{"compound": "half-Heusler NbRhSn", "method": "DFT-PBEsol", "remark": "without LO-TO splitting", "top zone-centre optical mode [cm^-1]": 224}
{"compound": "Ba2Au", "space_group": "I4/mmm", "method": "rev-vdW-DF2", "remark": "without LO-TO splitting", "top zone-centre optical mode [cm^-1]": 103}
{"compound": "Ag2HgSiOTe3", "space_group": "Cm", "method": "MACE-MPA-0 (machine-learned potential)", "remark": "without LO-TO splitting", "top zone-centre optical mode [cm^-1]": 876}
{"compound": "Sr2PdCu", "space_group": "R3m", "method": "DFT (r2SCAN)", "remark": "without LO-TO splitting", "top zone-centre optical mode [cm^-1]": 192}
{"compound": "BiNbO4", "space_group": "Cmc2_1", "system": "+2% equibiaxial strain in (001)", "method": "DFT-PBEsol", "remark": "without LO-TO splitting", "top zone-centre optical mode [cm^-1]": 859, "lab value": "unstrained BiNbO4 (Pnna): highest zone-centre phonon 894 cm⁻¹ (powder, Raman scattering at room temperature)"}
{"compound": "TiSi5C6", "space_group": "P3m1", "method": "r2SCAN+D3(BJ)", "remark": "without LO-TO splitting", "top zone-centre optical mode [cm^-1]": 932}
{"compound": "Cd3PBrI2", "space_group": "Pm", "system": "uniaxially strained by -1.5% along [010]", "method": "DFT-PBEsol", "remark": "without LO-TO splitting", "top zone-centre optical mode [cm^-1]": 349}
{"compound": "W2CuPd3", "space_group": "Pmm2", "method": "EAM (force field)", "remark": "without LO-TO splitting", "top zone-centre optical mode [cm^-1]": 193}
{"compound": "Zn3MoO6", "space_group": "R3", "method": "r2SCAN+D3(BJ)-ATM", "remark": "without LO-TO splitting", "top zone-centre optical mode [cm^-1]": 801}
{"compound": "ZnSnTeO6", "space_group": "P312", "method": "MACE-MPA-0 (machine-learned potential)", "remark": "without LO-TO splitting", "top zone-centre optical mode [cm^-1]": 627}
{"compound": "RhPt5", "space_group": "C2/m", "system": "uniaxially strained by +2.4% along [100]", "method": "DFT-PBEsol", "remark": "without LO-TO splitting", "top zone-centre optical mode [cm^-1]": 209}
{"compound": "Ag2ZnPbO4", "space_group": "I-4", "method": "SevenNet-0 (machine-learned potential)", "remark": "without LO-TO splitting", "top zone-centre optical mode [cm^-1]": 489}
{"compound": "Mg3Hf3NiPd5", "space_group": "Cmm2", "system": "at 16 GPa", "method": "DFT-PBEsol", "remark": "without LO-TO splitting", "top zone-centre optical mode [cm^-1]": 342}
{"compound": "Ga3VO7", "space_group": "R3m", "method": "DFT-PBEsol", "remark": "without LO-TO splitting", "top zone-centre optical mode [cm^-1]": 995}
{"compound": "BiGeTe2", "space_group": "R-3m", "method": "HISS", "remark": "without LO-TO splitting", "top zone-centre optical mode [cm^-1]": 148}
{"compound": "Ca3Al2S6", "space_group": "R3", "method": "DFT-PBEsol", "remark": "without LO-TO splitting", "top zone-centre optical mode [cm^-1]": 489}